According to DFT (r2SCAN), rhodochrosite (manganese(II) carbonate) (space group R-3c) (-1.5% equibiaxial strain in (10-10), other strain components zero) has an average nearest-neighbor distance of 1.461 Å, a d_min(C–first shell) of 1.289 Å and a longest C–X distance (X = first-shell neighbor) of 1.289 Å.
At the PET-OMat-S (machine-learned potential) level, tetragonal Sr₂MnS₄ (space group I4/mmm) shows a ΔH_f of -1.34 eV/atom.
According to DFT-PBEsol, cubic Si (silicon) (space group Ia-3) has a volumetric mass density of 2.583 g/cm3, an average nearest-neighbor distance of 2.343 Å, a cell parameter a of 6.611 Å and an average of the 4 shortest interatomic distances from the Si site of 2.367 Å. In experiments on it, the density is 2.559 g/cm³ (Si-III (gamma), cubic, metastable, after pressure release) and a = 6.636 Å (powder).
According to DFT-PBEsol, cubic TmCd (space group Pm-3m) (in the unit cell of TmZn) has an average Fermi velocity of 0.879 10⁵ m/s, a spin polarisation of the electronic states near the Fermi level of -85.76 % and a maximum spin magnetic moment on a single atom of 1.308 μB.
At the DFT-PBEsol level, monoclinic InGaAlP₃ (space group Cm) (-1% axial strain in the [010] direction) shows a longest In–X distance (X = first-shell neighbor) of 2.543 Å and an average lateral strain of 0.257 %.
According to DFT-PBEsol, an atomically thin sheet of ordered In₀.₅Ga₀.₅S (uniaxially strained in-plane by +3%, normal to a shortest lattice vector, remaining dimensions unchanged) has a total energy per atom referenced to zero strain of 5.232 meV/atom and a uniaxial stress (tension positive) of 1.937 N/m.
According to PBE+U, Ba2CaCr2O7 (space group Cmcm) has a ΔH_f of -2.64 eV/atom.
At the DFT-PBEsol level, wurtzite GaP (space group P63mc) (-2.4% uniaxial strain along [0001], other dimensions held) (remark: without LO-TO splitting) shows a highest-frequency Γ mode without LO–TO splitting of 386 cm⁻¹. In the lab, unstrained GaP (zincblende, F-43m) shows a highest zone-centre phonon of 365 cm⁻¹ (quoted experimental phonon frequency).